First-principles data

* Cu-Ga-Sn compound Cu2Ga2Sn (P-3m1): r²SCAN+rVV10 volume 17.1 Å³ per atom
* SnPb2SSe2 (P-3m1): TM volume 27.1 Å³ per atom
* SnGe4SSe4 (R3m), -3% strain applied along the [0001] axis: r2SCAN volume 23.7 Å³ per atom
* silver gold bismuth oxide (AgAuBi2O4) (C2/m): PBEsol volume 17.7 Å³ per atom
* sodium aluminum hydride (Na2AlH5) (P4/mmm): LDA volume 11.5 Å³ per atom
* Mg-Hf-Ir-Rh compound MgHfIrRh (F-43m): HSE06 volume 15.9 Å³ per atom
* InAlPBi (P-4m2): LDA volume 27.4 Å³ per atom
* Ga4AlP4Sb (Imm2), ε_biax = -1% in the (001) plane: HSE06 volume 21.7 Å³ per atom
* Rb2ZnGeSe4 (I-42m), ε_biax = -3% in the (100) plane: PET-MAD-S 1.6 (machine-learned potential) volume 27.2 Å³ per atom
* MgScHf (P4/nmm): optB88-vdW volume 22.5 Å³ per atom
* gallium aluminum nitride (GaAlN2) (R-3m), under 8 GPa pressure: SevenNet-l3i5 (machine-learned potential) volume 8.8 Å³ per atom
* greenockite (CdS), ε_biax = +1% in the (11-20) plane: LDA volume 24.3 Å³ per atom; vs experiment: unstrained CdS (P63mc): volume = 25.12 Å³/atom (diffraction)
* Au2ZnIn2Se4S (Cm): r2SCAN (remark: doubtful: this method may have relaxed the cell to another structure than the given one) volume 26.0 Å³ per atom
* lead iridium fluoride (PbIrF6) (R-3): r2SCAN volume 15.8 Å³ per atom
* zinc zirconium oxide (ZnZrO3) (Pnma): MACE-MPA-0 (machine-learned potential) volume 11.9 Å³ per atom
* Sc-Cu-Ag compound ScCuAg2 (P4mm): r²SCAN+SOC volume 17.0 Å³ per atom